| Crystal | Space group | Theory | Volume [Å³/atom] | expt. |
|---|---|---|---|---|
| cubic BaTiO₃ | - | r²SCAN | 12.7 | volume = 12.86 Å³/atom (diffraction) |
| BaSrMg₂Se₄ | Cm | r²SCAN+rVV10 | 28.1 | - |
| Li₂ThN₂ | P-3m1 | HSE06 | 12.8 | Li2ThN2 (P-3): volume = 13.11 Å³/atom (diffraction) |
| Ba₂NiTiO₆ | R-3m | r²SCAN+rVV10 | 13.0 | - |